First-principles data

orthorhombic MgSiN2 (Pna21), at 2 GPa
functional: HSE06 hybrid DFT
cell length a: 5.244 Å
lattice parameter b: 6.425 Å
length of lattice vector c: 4.959 Å
density ρ: 3.196 g/cc
⟨dNN⟩: 1.814 Å
shortest Mg–neighbor distance in the first coordination shell: 2.057 Å
expt.: MgSiN2 (Pna21): a = 5.282, b = 6.459, c = 4.986 Å (293 K, powder XRD, on the paper's own axes); MgSiN2 (Pna21) at ambient pressure: density = 3.12 g/cm³ (X-ray density, X-ray powder diffraction)

fcc argon
functional: r²SCAN+D3(BJ)
remark: doubtful
cell length a: 5.296 Å
density ρ: 1.787 g/cc
⟨dNN⟩: 3.744 Å
shortest Ar–neighbor distance in the first coordination shell: 3.744 Å
maximum first-shell bond length around argon: 3.744 Å
expt.: a = 5.311 Å (fcc, 0 K), density = 1.771 g/cm³ (fcc, 0 K)

LiFeBr2I2 (C2)
functional: HSE06 hybrid DFT
cell length a: 9.088 Å
lattice parameter b: 11.23 Å
length of lattice vector c: 6.378 Å
density ρ: 3.355 g/cc
⟨dNN⟩: 2.455 Å
lattice parameter β (conventional cell): 133.6 degrees

PdAu2In (P3m1), -0.75% uniaxial strain along [11-20]
functional: r2SCAN meta-GGA
cell length a: 3.123 Å
length of lattice vector c: 8.698 Å
density ρ: 14.03 g/cc
⟨dNN⟩: 2.779 Å
shortest In–neighbor distance in the first coordination shell: 2.728 Å
maximum first-shell bond length around indium: 3.123 Å

MgV2O2F8 (C2/m), +1% biaxial strain in the (001) plane
functional: HSE06+D3
cell length a: 8.607 Å
lattice parameter b: 6.474 Å
length of lattice vector c: 7.602 Å
density ρ: 2.735 g/cc
⟨dNN⟩: 1.753 Å
shortest O–neighbor distance in the first coordination shell: 1.544 Å

RbMg4Sb3 (P4/mmm)
functional: HSE06 hybrid DFT
cell length a: 4.713 Å
length of lattice vector c: 11.31 Å
density ρ: 3.621 g/cc
⟨dNN⟩: 2.991 Å
shortest Sb–neighbor distance in the first coordination shell: 2.818 Å
maximum first-shell bond length around antimony: 2.982 Å

ordered Sn0.5Ge3.5C (I-4m2)
functional: r2SCAN meta-GGA
cell length a: 3.727 Å
length of lattice vector c: 27.58 Å
density ρ: 5.645 g/cc
⟨dNN⟩: 2.256 Å
shortest Ge–neighbor distance in the first coordination shell: 2.126 Å
maximum first-shell bond length around germanium: 2.391 Å

TaNb2Ni2Al7 (Cm), -3% uniaxial strain along [010]
functional: r2SCAN meta-GGA
cell length a: 13.59 Å
lattice parameter b: 5.232 Å
length of lattice vector c: 4.990 Å
density ρ: 6.326 g/cc
⟨dNN⟩: 2.606 Å
shortest Al–neighbor distance in the first coordination shell: 2.595 Å

MnPtCoSn (F-43m), at 4 GPa
functional: GGA-PBEsol
cell length a: 6.133 Å
density ρ: 12.31 g/cc
⟨dNN⟩: 2.656 Å
mean distance between the cobalt site and the 8 closest atoms: 2.656 Å

PtPd5As (P4/mmm)
functional: r2SCAN meta-GGA
cell length a: 3.960 Å
length of lattice vector c: 7.011 Å
density ρ: 12.12 g/cc
⟨dNN⟩: 2.570 Å
shortest As–neighbor distance in the first coordination shell: 2.479 Å
maximum first-shell bond length around arsenic: 2.479 Å

SrIr2In9 (P6/mmm), +2.4% biaxial strain in the (11-20) plane
functional: r2SCAN meta-GGA
cell length a: 9.053 Å
length of lattice vector c: 4.357 Å
density ρ: 8.269 g/cc
⟨dNN⟩: 2.861 Å
shortest Sr–neighbor distance in the first coordination shell: 3.827 Å
maximum first-shell bond length around strontium: 4.527 Å

PtV2Se6 (C2/m), no spin
functional: r²SCAN+D3(BJ)
cell length a: 12.95 Å
lattice parameter b: 3.450 Å
length of lattice vector c: 8.348 Å
density ρ: 7.085 g/cc
⟨dNN⟩: 2.466 Å

CI3F (Pnma), at 3 GPa
functional: r²SCAN+D3(BJ)
cell length a: 8.129 Å
lattice parameter b: 10.08 Å
length of lattice vector c: 6.542 Å
density ρ: 5.101 g/cc
⟨dNN⟩: 1.834 Å
shortest C–neighbor distance in the first coordination shell: 1.356 Å

Hf4PtPd (P4/mmm), -0.75% biaxial strain in the (001) plane
functional: r2SCAN meta-GGA
cell length a: 3.258 Å
length of lattice vector c: 10.78 Å
density ρ: 14.73 g/cc
⟨dNN⟩: 2.862 Å
shortest Hf–neighbor distance in the first coordination shell: 2.853 Å
maximum first-shell bond length around hafnium: 3.706 Å

Tl2FeFCl3 (Immm)
functional: HSE06 hybrid DFT
remark: not the ground state
cell length a: 4.024 Å
lattice parameter b: 5.181 Å
length of lattice vector c: 16.86 Å
density ρ: 5.576 g/cc
⟨dNN⟩: 2.585 Å

Lu3PBi2 (P-3m1), -0.75% biaxial strain in the (0001) plane
functional: r2SCAN meta-GGA
cell length a: 4.156 Å
length of lattice vector c: 10.57 Å
density ρ: 10.22 g/cc
⟨dNN⟩: 2.935 Å
shortest P–neighbor distance in the first coordination shell: 2.825 Å
maximum first-shell bond length around phosphorus: 2.825 Å

PdNb2S6 (C2/m), -1% uniaxial strain along [010]
functional: r²SCAN+D3(BJ)
cell length a: 11.83 Å
lattice parameter b: 3.243 Å
length of lattice vector c: 9.958 Å
density ρ: 4.669 g/cc
⟨dNN⟩: 2.398 Å
shortest Pd–neighbor distance in the first coordination shell: 2.330 Å

Lu6WO12 (R-3)
functional: HSE06 hybrid DFT
cell length a: 9.648 Å
length of lattice vector c: 9.172 Å
density ρ: 9.605 g/cc
⟨dNN⟩: 2.070 Å
expt.: a = 9.618, c = 9.145 Å

GaIn3N3As (P3m1)
functional: r2SCAN meta-GGA
cell length a: 3.606 Å
length of lattice vector c: 12.18 Å
density ρ: 6.430 g/cc
⟨dNN⟩: 2.151 Å

C10H12N2 (Cc), at 1 GPa
functional: r²SCAN+D3(BJ)
cell length a: 4.790 Å
lattice parameter b: 16.52 Å
length of lattice vector c: 9.864 Å
density ρ: 1.372 g/cc
⟨dNN⟩: 1.126 Å
shortest H–neighbor distance in the first coordination shell: 1.037 Å
expt.: C10H12N2 (Cc): a = 5.113, b = 16.402, c = 10.171 Å (single crystal, 100 K, single-crystal X-ray diffraction, on the paper's own axes)

orthorhombic lanthanum tantalate, -1.5% uniaxial strain along [100]
functional: r2SCAN meta-GGA
cell length a: 3.896 Å
lattice parameter b: 14.75 Å
length of lattice vector c: 5.699 Å
density ρ: 7.783 g/cc
⟨dNN⟩: 2.021 Å
shortest Ta–neighbor distance in the first coordination shell: 1.898 Å
expt.: LaTaO4 (Cmc21): a = 3.935, b = 14.757, c = 5.633 Å (diffraction, on the paper's own axes)

ordered Ga0.625Al0.375Se0.625S0.375 (P3m1), at 1.5 GPa
functional: r²SCAN+D3(BJ)
cell length a: 3.653 Å
length of lattice vector c: 31.07 Å
density ρ: 4.257 g/cc
⟨dNN⟩: 2.388 Å
shortest Al–neighbor distance in the first coordination shell: 2.323 Å
maximum first-shell bond length around aluminum: 2.556 Å

Sc3O (P6322), +0.5% biaxial strain in the (0001) plane
functional: r2SCAN meta-GGA
cell length a: 5.677 Å
length of lattice vector c: 5.200 Å
density ρ: 3.452 g/cc
⟨dNN⟩: 2.255 Å
shortest O–neighbor distance in the first coordination shell: 2.255 Å
maximum first-shell bond length around oxygen: 2.255 Å

C6H18N8O6S2 (P-1), -2.4% biaxial strain in the (001) plane
functional: HSE06+D3
cell length a: 6.831 Å
lattice parameter b: 6.991 Å
length of lattice vector c: 7.887 Å
density ρ: 1.705 g/cc
⟨dNN⟩: 1.108 Å
shortest N–neighbor distance in the first coordination shell: 1.011 Å

BiSbTe3, sheet
functional: GGA-PBEsol
cell length a: 4.279 Å
lattice parameter b: 7.426 Å
⟨dNN⟩: 3.006 Å
thickness t measured between outermost atomic centres: 7.435 Å
shortest Te–neighbor distance in the first coordination shell: 2.927 Å
maximum first-shell bond length around tellurium: 3.199 Å

SnPb2STe2 (Imm2)
functional: HSE06 hybrid DFT
cell length a: 4.420 Å
lattice parameter b: 6.307 Å
length of lattice vector c: 13.45 Å
density ρ: 7.266 g/cc
⟨dNN⟩: 3.033 Å

Hf2NbS5Te (Cm)
functional: r²SCAN+D3(BJ)
cell length a: 18.65 Å
lattice parameter b: 3.570 Å
length of lattice vector c: 6.144 Å
density ρ: 5.990 g/cc
⟨dNN⟩: 2.535 Å
lattice parameter β (conventional cell): 90.57 degrees

wurtzite-stannite copper zinc germanium sulfide, -0.8% uniaxial strain along [010]
functional: r2SCAN meta-GGA
cell length a: 7.440 Å
lattice parameter b: 6.427 Å
length of lattice vector c: 6.177 Å
density ρ: 4.422 g/cc
⟨dNN⟩: 2.261 Å
shortest Cu–neighbor distance in the first coordination shell: 2.272 Å
expt.: Cu2ZnGeS4 (Pmn21): a = 7.509, b = 6.479, c = 6.192 Å (powder, on the paper's own axes); unstrained Cu2ZnGeS4 (orthorhombic, Pmn21): density = 4.35 g/cm³

Hf2TiS6 (R-3), at 2 GPa
functional: r²SCAN+D3(BJ)
cell length a: 6.106 Å
length of lattice vector c: 16.85 Å
density ρ: 5.468 g/cc
⟨dNN⟩: 2.451 Å
mean distance between the titanium site and the 6 closest atoms: 2.434 Å

Sn2Ge5Te7 (R-3m), +1% uniaxial strain along [0001]
functional: r2SCAN meta-GGA
cell length a: 4.287 Å
length of lattice vector c: 74.70 Å
density ρ: 6.259 g/cc
⟨dNN⟩: 3.027 Å
shortest Ge–neighbor distance in the first coordination shell: 3.001 Å
maximum first-shell bond length around germanium: 3.010 Å

BaMgNi5P2 (P4/mmm), +0.5% uniaxial strain along [110]
functional: r2SCAN meta-GGA
cell length a: 3.961 Å
length of lattice vector c: 8.885 Å
density ρ: 6.160 g/cc
⟨dNN⟩: 2.379 Å
shortest Ba–neighbor distance in the first coordination shell: 3.413 Å
maximum first-shell bond length around barium: 3.460 Å

Ir5Pd (Pm), at 4 GPa
functional: GGA-PBEsol
remark: doubtful: a label or description may not fit the structure that was computed
cell length a: 2.713 Å
lattice parameter b: 4.414 Å
length of lattice vector c: 7.161 Å